First-principles data

When GaAl3N2As2 [P-4m2, tetragonal] is calculated with PET-OMat-S (machine-learned potential), the mean lattice thermal conductivity at 300 K is 18.55 W/(m K), the lattice thermal conductivity across the c axis at 300 K is 21.67 W/(m K), the lattice thermal conductivity along the c axis at 300 K is 12.30 W/(m K) and the mean lattice thermal conductivity at 300 K with a single isotope of each element is 18.66 W/(m K). We ran PET-OMat-S (machine-learned potential) on potassium lithium telluride (KLiTe) [P4/nmm, tetragonal] (+2% strain applied along the [001] axis) and found that its mean lattice thermal conductivity at 300 K is 1.700 W/(m K), its lattice thermal conductivity across the c axis at 300 K is 2.026 W/(m K), its lattice thermal conductivity along the c axis at 300 K is 1.048 W/(m K) and its mean lattice thermal conductivity at 300 K with a single isotope of each element is 1.745 W/(m K). We ran PET-OMAD-S (machine-learned potential) on AlBPSb [P3m1] (remark: doubtful) and found that its mean lattice thermal conductivity at 300 K is 62.67 W/(m K), its lattice thermal conductivity across the c axis at 300 K is 71.55 W/(m K), its lattice thermal conductivity along the c axis at 300 K is 44.93 W/(m K) and its mean lattice thermal conductivity at 300 K with a single isotope of each element is 64.72 W/(m K). When B6P [R-3m, rhombohedral] is calculated with PET-OMat-S+D3(BJ) (machine-learned potential), the mean lattice thermal conductivity at 300 K is 205.2 W/(m K), the lattice thermal conductivity across the c axis at 300 K is 213.8 W/(m K), the lattice thermal conductivity along the c axis at 300 K is 188.1 W/(m K) and the mean lattice thermal conductivity at 300 K with a single isotope of each element is 232.3 W/(m K). In experiments on it, the thermal conductivity is 38 W/(m K) (rhombohedral), the thermal conductivity is 38 W/(m K) (boron carbide type, polycrystal, 300 K) and the thermal conductivity is 0.38 W/(cm K), or 38 W/(m K) (polycrystal, 298 K, impure oligocrystalline sample). We ran PET-OMAD-S (machine-learned potential) on indium aluminum phosphide (InAlP2) [P3m1, trigonal] and found that its mean lattice thermal conductivity at 300 K is 32.85 W/(m K), its lattice thermal conductivity across the c axis at 300 K is 37.16 W/(m K), its lattice thermal conductivity along the c axis at 300 K is 24.24 W/(m K) and its mean lattice thermal conductivity at 300 K with a single isotope of each element is 32.95 W/(m K). When zinc-blende AlAs [F-43m] is calculated with PET-OMat-S+D3(BJ) (machine-learned potential), the mean lattice thermal conductivity at 300 K is 76.17 W/(m K) and the mean lattice thermal conductivity at 300 K with a single isotope of each element is 76.17 W/(m K). In the lab, AlAs (F-43m) shows a thermal conductivity of 0.8 W/(cm K) (zincblende). We ran PET-OMat-S (machine-learned potential) on ScAlN2 [P-4m2] and found that its mean lattice thermal conductivity at 300 K is 87.51 W/(m K), its lattice thermal conductivity across the c axis at 300 K is 99.39 W/(m K), its lattice thermal conductivity along the c axis at 300 K is 63.75 W/(m K) and its mean lattice thermal conductivity at 300 K with a single isotope of each element is 87.58 W/(m K). When Li4SeS [P4/mmm, tetragonal] is calculated with PBEsol, the mean lattice thermal conductivity at 300 K is 8.036 W/(m K), the lattice thermal conductivity across the c axis at 300 K is 8.571 W/(m K), the lattice thermal conductivity along the c axis at 300 K is 6.966 W/(m K) and the mean lattice thermal conductivity at 300 K with a single isotope of each element is 8.451 W/(m K). When B1 BaSe (under 4 GPa) is calculated with PBEsol, the mean lattice thermal conductivity at 300 K is 12.92 W/(m K) and the mean lattice thermal conductivity at 300 K with a single isotope of each element is 13.25 W/(m K). We ran PET-MAD-S 1.6 (machine-learned potential) on layered perovskite Sr2TiO4 ((001) in-plane biaxial strain of -1%) and found that its mean lattice thermal conductivity at 300 K is 6.997 W/(m K), its lattice thermal conductivity across the c axis at 300 K is 7.873 W/(m K), its lattice thermal conductivity along the c axis at 300 K is 5.244 W/(m K) and its mean lattice thermal conductivity at 300 K with a single isotope of each element is 7.026 W/(m K). In experiments on Sr2TiO4 (I4/mmm), the thermal conductivity is 2.9 W/(m K) (film, 200 nm, along c, 295 K, time-domain thermoreflectance). We ran PET-OMAD-S (machine-learned potential) on rutile SnO2 [P42/mnm, tetragonal] ((001) in-plane biaxial strain of -3%) and found that its mean lattice thermal conductivity at 300 K is 30.23 W/(m K), its lattice thermal conductivity across the c axis at 300 K is 27.39 W/(m K), its lattice thermal conductivity along the c axis at 300 K is 35.90 W/(m K) and its mean lattice thermal conductivity at 300 K with a single isotope of each element is 31.49 W/(m K). In the lab, unstrained SnO2 (P42/mnm) shows a thermal conductivity of 30.3 W/(m K) (ceramic, 311 K, 98% SnO2, bulk density 6.62 g/cm3). In the lab, unstrained SnO2 (rutile, P42/mnm) shows a thermal conductivity of 55 W/(m K) (in the basal plane). In the lab, unstrained SnO2 (tetragonal, P42/mnm) shows a thermal conductivity of 51.4 W/(m K) (single crystal, along c, 298 K, laser flash). We ran PET-OMat-S (machine-learned potential) on hafnium titanium oxide (HfTiO4) [I41/amd, tetragonal] and found that its mean lattice thermal conductivity at 300 K is 1.825 W/(m K), its lattice thermal conductivity across the c axis at 300 K is 1.649 W/(m K), its lattice thermal conductivity along the c axis at 300 K is 2.179 W/(m K) and its mean lattice thermal conductivity at 300 K with a single isotope of each element is 1.828 W/(m K). We ran PET-OMAD-S (machine-learned potential) on zinc-blende CdS [F-43m] (+3% biaxial strain in the (001) plane) (remark: doubtful) and found that its mean lattice thermal conductivity at 300 K is 17.69 W/(m K), its lattice thermal conductivity across the c axis at 300 K is 18.54 W/(m K), its lattice thermal conductivity along the c axis at 300 K is 15.99 W/(m K) and its mean lattice thermal conductivity at 300 K with a single isotope of each element is 18.63 W/(m K). In experiments on unstrained CdS (P63mc), the thermal conductivity is 20 W/(m K) (300 K) and the thermal conductivity is 20 W/(m K) (along c, 300 K). In experiments on unstrained CdS (greenockite, P63mc), the thermal conductivity is 14 W/(m K) (in the basal plane). When cubic VFeSb is calculated with PET-MAD-S 1.6 (machine-learned potential), the mean lattice thermal conductivity at 300 K is 17.67 W/(m K) and the mean lattice thermal conductivity at 300 K with a single isotope of each element is 17.79 W/(m K). As measured, VFeSb (F-43m) has a thermal conductivity of 13 W/(m K) (half-Heusler, 298 K). We ran PET-OMat-S+D3(BJ) (machine-learned potential) on LiBGeO4 [I-4] and found that its mean lattice thermal conductivity at 300 K is 20.21 W/(m K), its lattice thermal conductivity across the c axis at 300 K is 19.84 W/(m K), its lattice thermal conductivity along the c axis at 300 K is 20.96 W/(m K) and its mean lattice thermal conductivity at 300 K with a single isotope of each element is 21.08 W/(m K). When cubic ZnS (under 6 GPa) is calculated with PBEsol, the mean lattice thermal conductivity at 300 K is 43.54 W/(m K) and the mean lattice thermal conductivity at 300 K with a single isotope of each element is 52.33 W/(m K). Experimentally, ZnS (cubic, F-43m) has a thermal conductivity of 27 W/(m K) (single crystal, undoped). We ran PET-OMat-S (machine-learned potential) on half-Heusler ScNiSb [F-43m] (at 10 GPa) and found that its mean lattice thermal conductivity at 300 K is 21.09 W/(m K) and its mean lattice thermal conductivity at 300 K with a single isotope of each element is 21.97 W/(m K). Experimentally, ScNiSb (F-43m) at ambient pressure has a thermal conductivity of 8.1 W/(m K) (295 K, measured total). When GaAlN2 [P4/mmm] (at 20 GPa) is calculated with PET-OMat-S (machine-learned potential), the mean lattice thermal conductivity at 300 K is 46.02 W/(m K), the lattice thermal conductivity across the c axis at 300 K is 48.79 W/(m K), the lattice thermal conductivity along the c axis at 300 K is 40.46 W/(m K) and the mean lattice thermal conductivity at 300 K with a single isotope of each element is 46.66 W/(m K). When barium magnesium phosphide (BaMg2P2) [P-3m1, trigonal] is calculated with PET-OMat-S+D3(BJ) (machine-learned potential), the mean lattice thermal conductivity at 300 K is 6.439 W/(m K), the lattice thermal conductivity across the c axis at 300 K is 6.905 W/(m K), the lattice thermal conductivity along the c axis at 300 K is 5.508 W/(m K) and the mean lattice thermal conductivity at 300 K with a single isotope of each element is 6.532 W/(m K). We ran PET-OMAD-S (machine-learned potential) on zinc-blende BP (-1% strain applied along the [111] axis) and found that its mean lattice thermal conductivity at 300 K is 468.7 W/(m K), its lattice thermal conductivity across the c axis at 300 K is 461.6 W/(m K), its lattice thermal conductivity along the c axis at 300 K is 482.8 W/(m K) and its mean lattice thermal conductivity at 300 K with a single isotope of each element is 520.8 W/(m K). Measurements on unstrained BP (F-43m) find a thermal conductivity of 490 W/(m K) (295 K, time-domain thermoreflectance) and a thermal conductivity of 540 W/(m K). When delafossite AgInO2 [R-3m, rhombohedral] is calculated with PBEsol (remark: doubtful), the mean lattice thermal conductivity at 300 K is 17.32 W/(m K), the lattice thermal conductivity along the c axis at 300 K is 21.61 W/(m K) and the mean lattice thermal conductivity at 300 K with a single isotope of each element is 17.40 W/(m K). We ran PBEsol on C [Fd-3m] and found that its mean lattice thermal conductivity at 300 K is 2339 W/(m K) and its mean lattice thermal conductivity at 300 K with a single isotope of each element is 3229 W/(m K). In the lab, it shows a thermal conductivity of 2000 W/(m K) (diamond). We ran PBEsol on zinc-blende ZnSe [F-43m] (-0.75% biaxial strain in the (001) plane) and found that its mean lattice thermal conductivity at 300 K is 19.51 W/(m K), its lattice thermal conductivity across the c axis at 300 K is 19.55 W/(m K), its lattice thermal conductivity along the c axis at 300 K is 19.43 W/(m K) and its mean lattice thermal conductivity at 300 K with a single isotope of each element is 20.54 W/(m K). In the lab, unstrained ZnSe (F-43m) shows a thermal conductivity of 18 W/(m K) (polycrystal, CVD) and a thermal conductivity of 19 W/(m K) (300 K). We ran PET-OMAD-S+D3(BJ) (machine-learned potential) on MgGeP2 [I-42d] and found that its mean lattice thermal conductivity at 300 K is 12.14 W/(m K), its lattice thermal conductivity across the c axis at 300 K is 11.84 W/(m K), its lattice thermal conductivity along the c axis at 300 K is 12.73 W/(m K) and its mean lattice thermal conductivity at 300 K with a single isotope of each element is 12.51 W/(m K).